First-principles data

hafnium zirconium nitride (Hf2ZrN2) in No. 160 by r2SCAN → lattice constant a 3.218 Å, lattice constant c 23.45 Å
L12 Ni3Sn, rhodium substitutional on tin (Rh_Sn), 1 in 8 by PBEsol → lattice constant a 3.663 Å, mean distance from the doped site to its 12 nearest neighbours 2.543 Å, change in volume per atom -1.165 %
Fe-Co-Ni compound Fe2CoNi in No. 47 by PBEsol → lattice constant a 2.483 Å, lattice constant b 3.477 Å, lattice constant c 4.999 Å, density 8.824 g/cm³, mean distance to the nearest neighbour 2.473 Å, mean distance from Fe to its 12 nearest neighbours 2.480 Å
Al4B4N7P in No. 6, silicon substitutional on boron (Si_B) (site 3 of 4), 25% Si by r2SCAN → lattice constant a 6.122 Å, lattice constant b 2.747 Å, lattice constant c 9.469 Å, mean distance from the doped site to its 3 nearest neighbours 1.808 Å, change in volume per atom 8.306 %
FeCuAs2O6 in No. 146 by PBEsol → lattice constant a 5.365 Å, lattice constant c 13.96 Å, density 5.226 g/cm³, mean distance to the nearest neighbour 1.877 Å, mean distance from As to its 3 nearest neighbours 1.878 Å
Co-Ga-Sn compound Co2Ga2Sn in No. 164 by r2SCAN → lattice constant a 4.184 Å, lattice constant c 4.871 Å, density 8.455 g/cm³, mean distance to the nearest neighbour 2.411 Å, shortest distance between two atoms 2.385 Å
Bi2Ge3O9 in No. 176 by HSE06 → lattice constant a 7.051 Å, lattice constant c 10.02 Å [lab value: a = 7.006, c = 9.786 Å (diffraction)]
silver mercury indium selenide (AgHg2InSe4) in No. 121 by PBEsol → lattice constant a 6.096 Å, lattice constant c 12.08 Å